DFT results

A (001)-oriented surface of monoclinic hafnium selenide HfSe₂ (No. 14) (13.2 Å film) was studied in PBEsol, where its ionization energy equals 5.4 eV. A sheet of CdGeI4 (Pm) (2 layers) was studied in vdW-DF-C09, where its ionization energy equals 5.9 eV. Within PBEsol, a (11-20)-oriented surface of rhombohedral ordered InP₀.₄As₀.₆ (No. 160) (6.4 Å film) is found to have an ionization energy of 5.0 eV. A (100)-oriented surface of tetragonal barium lead tin oxide BaPbSn₂O₆ (No. 121) (11.7 Å film) was studied in PBEsol, where its ionization energy equals 5.8 eV. Experiment gives GaN (P63mc) an ionisation energy of 7.5 eV (p-type; sum of electron affinity and band gap). A (10-10)-oriented surface of gallium nitride GaN (5.6 Å film) was studied in HSE06@PBE, where its ionization energy equals 6.6 eV. Measurements on the (001) surface of O2Ti (P42/mnm) find an ionisation energy of 7.57 eV (single crystal, (001) face, UPS work function plus XPS valence-band edge). A (001)-oriented surface of rutile O₂Ti (No. 136) (7.4 Å film) was studied in vdW-DF, where its ionization energy equals 5.5 eV. Within HSE06, a (11-20)-oriented surface of trigonal ordered Hg₀.₅Zn₀.₅Se (No. 156) (4.1 Å film) is found to have an ionization energy of 6.4 eV. Within HSE06@PBE, a (001)-oriented surface of orthorhombic BiClSe (No. 62) (7.8 Å film) is found to have an ionization energy of 6.5 eV. Within r2SCAN, the (110) surface of zinc-blende BP (F-43m) (11.2 Å film) is found to have an ionization energy of 5.7 eV. The (001) surface of NbSeBr (F-43m) (10.3 Å film) was studied in LAK, where its ionization energy equals 4.8 eV. Within PBE, a nanosheet of orthorhombic ordered W₀.₅Mo₀.₅O₃ (No. 26) (2 layers) (remark: doubtful) is found to have an ionization energy of 8.8 eV. Within PBEsol, a (110) film of AlAs (about 10 Å thick, with Sb for the outermost As) is found to have an ionization energy of 4.8 eV. Within PBE, a (100)-oriented surface of monoclinic SeTe₅ (No. 3) (17.4 Å film) is found to have an ionization energy of 5.0 eV. The (010) surface of InGaAlAs3 (Imm2) (6.2 Å film) was studied in HSE06@PBE, where its ionization energy equals 5.4 eV. Within LDA, a (100)-oriented surface of orthorhombic gallium aluminum arsenide GaAl₂As₃ (No. 44) (8.1 Å film) is found to have an ionization energy of 5.3 eV. Within PBE, a (11-20)-oriented surface of trigonal As₂Ga₃Sb (No. 156) (10.4 Å film) is found to have an ionization energy of 4.7 eV.